First-principles data

compound  symmetry  case  functional  result  lab value
1T-SnSe2  P-3m1, trigonal  +1.5% uniaxial strain parallel to [11-20]  PBE+D3(BJ)  V/N 25.7 A^3/atom  unstrained SnSe2 (P-3m1): volume = 25.74 Å³/atom (diffraction)
tantalum bismuth bromide (TaBiBr)  R3m, rhombohedral  at 1 gigapascals  PBE  near-Fermi-level density of states (DOS, window half-width ≈ 0.2 eV) 0.631 states/eV per atom  -